formula, symmetry, case, functional, remark, result, measured
four-coordinate vacancy in polar HfO₂ at a relative chemical potential Δμ(O) of −2 eV, -, -, "VASP (PBEsol, Makov-Payne)", Fermi level 2 eV below the conduction edge, formation energy 3.72 eV, -
KScAsF, "P4/mmm, No. 123", -, r2SCAN+rVV10, -, D_calc 3.43 g cm⁻³; E_compound − E_competing phases 356 meV per atom; atomization energy per atom 4.20 eV/atom; density of states at the Fermi level 0.01 per eV per atom, -
CaAlSiN₃, "Cc, No. 9", -, hybrid DFT (HSE06), -, calculated electronic band gap 4.7 eV, "CaAlSiN3 (Cmc21): optical gap = 5.3 eV (powder, absorption edge, approximate, diffuse reflection)"
BaLa₄Pt₄Au, "Cmcm, No. 63", -, r2SCAN+rVV10, -, enthalpy of formation -1.1 eV/atom, -
Mg₂Mo₃O₈, "R3m, No. 160", -, DFT (r2SCAN), -, net magnetization 0.0 μB/atom, -
ThTc₂B₂, "Fddd, No. 70", (111)-oriented surface, RPBE, -, DFT-RPBE adsorption energy Ead of molecularly adsorbed N₂ -0.98 eV, -
IrSi2, Cmce, -, DFT (r2SCAN), -, D_calc 9.37 g cm⁻³; E_compound − E_competing phases 69 meV per atom; atomization energy per atom 6.00 eV/atom; density of states at the Fermi level 0.15 per eV per atom, -
NaLuPd₂, "Fm3̄m, No. 225", -, "a learned potential, which relaxed it where DFT didn't", -, MLIP equilibrium volume V0 18.55 Å³ per atom; formation energy after relaxation with a machine-learned potential only -0.524 eV/atom; energy above hull after MLIP-only relaxation 217 meV per atom, -
BaMg2(SO4)3, R-3c, -, DFT (r2SCAN), -, D_calc 3.22 g cm⁻³; E_compound − E_competing phases 13 meV per atom; atomization energy per atom 4.88 eV/atom, -
Cs3TeI, P21/m, (001) surface, r2SCAN+rVV10, -, E_vac − E_VBM 3.2 eV, -
Pb3Mg4TiO12, P1, -, G₀W₀@r2SCAN, -, calculated Eg (G0W0) 2.92 eV, -
"Pt3In/Ir/Re(0001) at +2% strain, 250 °C", -, -, RPBE harmonic vibrations, -, stretching frequency ν(C–O) for top-site CO 2051 1/cm, -
AlHF₂, "P1̄, No. 2", -, hybrid DFT (HSE06), -, calculated minimum direct band gap 6.31 eV, -
Th₂Os₂Pb, "Cmmm, No. 65", -, DFT (r2SCAN), -, D_calc 14.31 g cm⁻³; atomization energy per atom 6.44 eV/atom; density of states at the Fermi level 0.868 per eV per atom, -
carlfriesite (CaTe₃O₈), -, -, DFT (r2SCAN), -, enthalpy of formation -1.5 eV/atom, -
Mg2PtSi, P63/mmc, -, DFT (r2SCAN), -, V/N 17 Å³ per atom, volume = 16.73 Å³/atom (diffraction)
"OV⁰ in 3C-SiC at (−0.3, −0.3, 0)% strain", -, -, ΔSCF r2SCAN, -, zero-phonon transition energy 1.198 eV, -
Ga₂S₃, "I4̄m2, No. 119", (001)-oriented surface, "HSE06, with the vacuum from r2SCAN+rVV10", -, ionisation energy calculated with HSE06 6.79 eV; HSE06 electron affinity of the most stable surface 4.34 eV, -
KNa₃Th₂P₄, "P3̄m1, No. 164", (0001)-oriented surface, r2SCAN+rVV10, -, E_vac − E_VBM 2.0 eV, -
antiperovskite Mn₃GaC, "Pm3̄m, No. 221", -, DFT (PBEsol), -, V/N 11 Å³ per atom, volume = 11.83 Å³/atom (diffraction)
cubic BaFeO3, Pm-3m, -, DFT (r2SCAN), -, largest atom-resolved magnetic moment 3.29 μB; μ_0M_s 0.76 T; abs((N_↑ − N_↓)/(N_↑ + N_↓)) at EF 98 %; energy by which FM order is favored over the best competing order 14 meV per magnetic atom, "saturation moment per atom = 0.7 μB (cubic perovskite, powder, in a saturating field, magnetisation)"
baddeleyite-type NbON, P21/c, -, r2SCAN+D4, -, enthalpy of formation -2.1 eV/atom, -
"CdTe: CdTe with 1 In and 1 P added, and 1 Cd and 2 Te removed, in charge state −2, structure 004d8d", -, -, our DFT code (PBEsol), -, energy referenced to the starting point -0.45 eV, -
half-Heusler LuPdBi, "F4̄3m, No. 216", "(100)-oriented surface, another cut", r2SCAN+rVV10, -, surface energy 1.3 J/m^2, -
LaNiGe₃, "I4mm, No. 107", -, DFT (r2SCAN), -, enthalpy of formation -0.6 eV/atom, -
LaY, P63/mmc, -, DFT (PBE), -, net magnetization 0.0 μB/atom, -
0.09% Ta-doped Cu with 200 nm grains and Σ5(100) twist GBs, -, -, PBE segregation energy in McLean's isotherm, -, solute remaining in the grains 0.055 at%, -
HfIrPd₂, "P4/mmm, No. 123", -, DFT (r2SCAN), -, D_calc 15.52 g cm⁻³; E_compound − E_competing phases 81 meV per atom; atomization energy per atom 6.21 eV/atom; density of states at the Fermi level 0.72 per eV per atom, -
Ca₂CuNiN₂, "P4₂/mnm, No. 136", (001)-oriented surface, DFT (r2SCAN), -, work function φ 2.2 eV, -
"Si: the Si(001) surface with 1 Ge, 1 O, 1 Si and 3 H added, structure 51b20d", -, -, our DFT code (PBEsol), -, energy referenced to the starting point -0.50 eV, -
MgIrGe, Pnma, -, DFT (PBEsol), -, D_calc 9.87 g cm⁻³; density of states at the Fermi level 0.38 per eV per atom, -
Ba2Rh5B4, Fddd, (012) surface, DFT (r2SCAN), -, surface energy 1.2 J/m^2, -